Computed values

NaKSeS (space group #156) by HSE06 hybrid DFT => computed energy band gap 1.53 eV
Zr2AlN3 (space group #71) by DFT (PBEsol) => ΔEf -1.56 eV per atom
Al3As2Sb (space group #119), +2.25% equibiaxial strain in (110) by r2SCAN meta-GGA => computed smallest direct gap 1.418 eV
Cs4ZnP2 (space group #166), (0001)-plane biaxial strain: +1.6%, cell clamped out of plane by r2SCAN meta-GGA => softest optical mode frequency at q = 0 (negative if unstable) 30.97 cm^-1, mean clamped-ion dielectric constant 4.559, polarization-averaged long-wavelength refractive index 2.135
WAlO4 (space group #65) by DFT (PBEsol) => atomic volume 9.9 Å^3/atom [lab value: WAlO4 (C2/m): volume = 9.78 Å³/atom (diffraction)]
Co4Ga3Ge (space group #123) by r2SCAN+rVV10 => atomic volume 11.6 Å^3/atom
ordered AlAs0.2Sb0.8 (space group #44) by r2SCAN meta-GGA => lattice parameter a 4.303 Å, lattice parameter b 21.52 Å, length of lattice vector c 6.071 Å, density ρ 4.117 g/cm3, ⟨dNN⟩ 2.593 Å, shortest Sb nearest-neighbour distance 2.657 Å
PdSi2 (space group #140) by SevenNet-0 (machine-learned potential) => atomic volume 14.9 Å^3/atom
CsKPdI3Cl (space group #6) by HSE06 hybrid DFT => average Cl nearest-neighbor distance 2.371 Å, average I nearest-neighbor distance 2.617 Å
C54 TiSi2, +0.8% equibiaxial strain in (100) by HSEsol => computed energy band gap 0.00 eV [lab value: unstrained TiSi2 (Fddd): band gap = 0 eV (a metal, no gap)]
rutile GeO2 by DFT-LDA => ΔEf -2.02 eV per atom [lab value: formation enthalpy = -580.1 kJ/mol (298.15 K)]
BaSrAuAs (space group #216) by HSE06 hybrid DFT => electron effective mass 0.15 m0
Hf4CN3 (space group #123) by DFT (PBEsol) => softest optical mode frequency at q = 0 (negative if unstable) 109.0 cm^-1, ab-plane electron-phonon resistivity at 300 K 13.14 uOhm cm, e-ph resistivity at 300 K (I ∥ c) 13.93 uOhm cm, e-ph coupling constant 0.601, electron mean free path (EMFP) at 300 K 6.707 nm
Zr6CB5 (space group P4/mmm) by TM => atomic volume 14.2 Å^3/atom
Cd2SePo (space group I-42d) by HSE06 hybrid DFT => density ρ 6.371 g/cm3, ⟨dNN⟩ 2.736 Å, lattice parameter a 6.455 Å, length of lattice vector c 12.83 Å, mean separation ⟨d⟩ between selenium and its 4 closest neighbors 2.678 Å
Hf2SnTiO8 (space group #35) by r2SCAN+D3(BJ)-ATM => ΔEf -3.18 eV per atom
zinc-blende GaSb by r2SCAN meta-GGA => computed energy band gap 0.41 eV [lab value: band gap = 0.67 eV (zincblende, 300 K)]
GaAl3As2Sb2 (space group #115) by PET-MAD-S 1.6 (machine-learned potential) (remark: without LO-TO splitting) => ω_max(Γ) 365 cm^-1
TiTa2Ru (space group #139) by HSE06 hybrid DFT (remark: doubtful: it includes the strain energy of another functional's geometry) => ΔEf -0.45 eV per atom
YSi2 (space group #191), applied [0001]–[1-100] shear of +3.6% by DFT (PBEsol) => computed energy band gap 0.00 eV [lab value: unstrained YSi2 (phase not stated): band gap = 0 eV (metallic, no gap)]
YCu4Ga2 (space group I4/mmm) by PET-OMat-S (machine-learned potential) => elastic tensor component C44 34.56 GPa, polycrystalline Poisson's ratio ν (Hill average) 0.318, longitudinal sound speed in the polycrystalline material 4.547 km/s, S-wave velocity of the polycrystalline material 2.351 km/s, Debye temperature from elastic constants 317.5 K
Sn4SSe2Te (space group #12), cell parameters taken from Pb4SSe2Te by r2SCAN meta-GGA (remark: without LO-TO splitting) => ω_max(Γ) 147 cm^-1
TiIrNiZn (space group #119) by PBEsol+DMFT => largest lasting magnetic moment of any d shell in the paramagnetic regime 0.101 μB, largest instantaneous d-electron local moment 1.590 μB, quasiparticle mass enhancement factor m*/mb 1.160
ordered Sn0.625Si0.375 (space group #38) by PET-OMAD-S (machine-learned potential) => atomic volume 28.6 Å^3/atom
Ba2PbF6 (space group #71), (010)-plane biaxial strain: +1.6%, cell clamped out of plane by DFT (PBEsol) (remark: without LO-TO splitting) => ω_max(Γ) 297 cm^-1
In3Al2P3Sb2 (space group #44) by DFT (PBEsol) => highest Gamma-point phonon wavenumber of the calculated cell 402.8 cm^-1
NbW4Mo (space group C2/m), +3% uniaxial strain along [010], other dimensions held by DFT (PBEsol) => softest optical mode frequency at q = 0 (negative if unstable) 148.8 cm^-1
In4P2NSb (space group #25) by DFT-LDA (remark: doubtful: it includes the strain energy of another functional's geometry) => excess enthalpy over a mechanical mixture of Pmm2 In4N3Sb and Pmm2 In4P3Sb 32.20 meV per atom
KScTe2 (space group #194) by MACE-MPA-0 (machine-learned potential) => elastic tensor component C44 15.08 GPa, polycrystalline Poisson's ratio ν (Hill average) 0.250, longitudinal sound speed in the polycrystalline material 3.492 km/s, S-wave velocity of the polycrystalline material 2.015 km/s, Debye temperature from elastic constants 207.2 K
AlBAs2 (space group #115), -1% equibiaxial strain in (100) by PET-OMAD-S (machine-learned potential) => E(ε) − E(0) 2.234 meV per atom, mean in-plane stress σ∥ (positive = tensile) -2.032 GPa
Cs2RbBi3Te2SSe3 (space group P1) by r2SCAN meta-GGA => static dielectric constant κ 44.1
Zr4Nb4AlGa3 (space group Amm2) by HSE12s => computed energy band gap 0.00 eV